At the r²SCAN+U level, CeY2ScO6 [P-1] shows a volume per atom of 14.7 Å3/atom.

At the rev-vdW-DF2 level, Al2SbAsO6 [R3] shows a volume per atom of 13.4 Å3/atom.

At the DFT (PBE) level, Ag4GeS4 [I-4] shows a volume per atom of 21.1 Å3/atom.

At the r²SCAN+rVV10 level, NdPbSb3 [Aem2] shows a volume per atom of 30.2 Å3/atom.

At the DFT (PBE) level, W6PdAl3 [P4/mmm] shows a volume per atom of 15.6 Å3/atom.

According to r²SCAN+U, Rb2CoBr4 [P21/m] has a volume per atom of 36.0 Å3/atom. In experiments on Rb2CoBr4 (Pnma), the volume is 35.06 Å³/atom (200 K, diffraction).

According to r²SCAN+U, K2NiF5 [Immm] has a volume per atom of 18.4 Å3/atom.

At the r2SCAN meta-GGA level, Ba3VN3 [P63/m] shows a volume per atom of 24.6 Å3/atom.